First-principles data

formula, symmetry, case, theory, calculated electronic band gap [eV], expt.
SrSbSe3, R-3, "sheet, 2 layers", PBE+D3(BJ), 1.32, -
Ge2Sb2Te5, #2, "(100) slab, 10.2 Å thin film", hybrid DFT (HSE06), 0.44, bulk Ge2Sb2Te5 (amorphous): optical gap 0.7 eV (approximate)
ZrHfO4, P21/m, -, HSE06@PBE, 6.46, -
Mn-Ni-Al compound MnNiAl2, #123, "(110) slab, 7.9 Å thin film", DFT (PBEsol), 0.00, -
LiAlO2 (lithium aluminum oxide), #92, "(001) slab, 4.7 Å thin film", PBE0@PBE, 5.87, -
MgCd4Se5 (magnesium cadmium selenide), #160, "(11-20) slab, 6.5 Å thin film", r²SCAN+D3(BJ), 2.04, -
ZrSSe, P63mc, -, PBE+D3(BJ), 0.00, "ZrSSe (alloy, P-3m1): band gap 1.32 eV (optical absorption)"
w-BN, P63mc, "(11-20) surface, 6.4 Å film", non-SCC DFTB+LJ (tight binding), 4.47, "bulk BN (hexagonal, P63/mmc): band gap 5.97 eV (bulk)"
SnGeSeTe, #160, "(11-20) slab, 19.1 Å thin film", r²SCAN+rVV10, 0.62, -
beta-Ga2O3, #12, "(100) slab, 17.9 Å thin film", PBEsol+D3(BJ), 2.13, "bulk Ga2O3 (β, C2/m): optical gap 4.7 eV (single crystal, (100) face, UV transmission)"
anti-CdI2-type Ta2C, -, "(10-10) slab, 13.4 Å thin film", optB86b-vdW, 0.00, "bulk Ta2C (P-3m1): band gap 0 eV (a metal, no gap)"
ThSi2-type BaGe2, #141, -, RPBE, 0.00, "BaGe2 (orthorhombic, Pnma): band gap 1.0 eV"
Hf2CoCuGe2 (hafnium cobalt copper germanide), #160, -, DFT (PBE), 0.82, -
CoSO, #156, "ultrathin sheet, 2 ML", rev-vdW-DF2, 0.00, -
Ga2PAs, P3m1, "(11-20) surface, 3.9 Å film", HSE06@PBE, 2.58, "bulk Ga2PAs (alloy, F-43m): band gap 2.0 eV (300 K)"
Al2InPAs2, #119, "(100) slab, 6.1 Å thin film", HSE06@PBE, 0.74, -